First-principles data

HfGe2 [Cmcm], -0.75% biaxial strain in the (001) plane
functional: r2SCAN meta-GGA
average volume per atom: 17.6 A^3/atom
experiment: unstrained HfGe2 (Cmcm): volume = 18.03 Å³/atom (diffraction)

YZrAs [I4/mmm]
functional: HSE12
average volume per atom: 21.9 A^3/atom

BaCuGe3 [I4mm]
functional: optPBE-vdW
average volume per atom: 22.1 A^3/atom

SnGe2C [R3m], at p = 2 GPa
functional: DFT-LDA
average volume per atom: 18.0 A^3/atom

SrZn2GaSi [I4mm], +1.6% uniaxial strain along [100]
functional: MS0
average volume per atom: 19.6 A^3/atom

Hf2Nb2CN3 [P4/mmm]
functional: r2SCAN meta-GGA
average volume per atom: 11.3 A^3/atom

TiTaZn2 [P4/mmm]
functional: r²SCAN+rVV10
average volume per atom: 15.4 A^3/atom

3R-TaS2 [R3m], -3% uniaxial strain along [0001]
functional: DFT-LDA
average volume per atom: 17.8 A^3/atom
experiment: unstrained TaS2 (Fmm2): volume = 35.06 Å³/atom (diffraction)

MgLaAg2 [R-3m]
functional: PET-OMAD-S (machine-learned potential)
average volume per atom: 23.7 A^3/atom

LaLuNb2O8 [Cm], +1% isotropic strain within the (001) plane
functional: r²SCAN+rVV10
average volume per atom: 13.3 A^3/atom

Ta3Nb5Au2 [Amm2], at 4 GPa
functional: PET-MAD-S 1.6 (machine-learned potential)
average volume per atom: 17.4 A^3/atom

ordered PbSe0.8Te0.2 [R-3m], -1% isotropic strain within the (0001) plane
functional: HSE06 hybrid DFT
average volume per atom: 30.1 A^3/atom

half-Heusler ScPdSb
functional: DFT-LDA
average volume per atom: 20.1 A^3/atom

Hg4Te3S [P-43m]
functional: SOGGA11
average volume per atom: 36.2 A^3/atom

La3Bi6SbAs2 [C2/m]
functional: DFT-LDA
average volume per atom: 27.7 A^3/atom

KCuH2 [I-42d]
functional: PET-MAD-S 1.6+D3(BJ) (machine-learned potential)
average volume per atom: 12.9 A^3/atom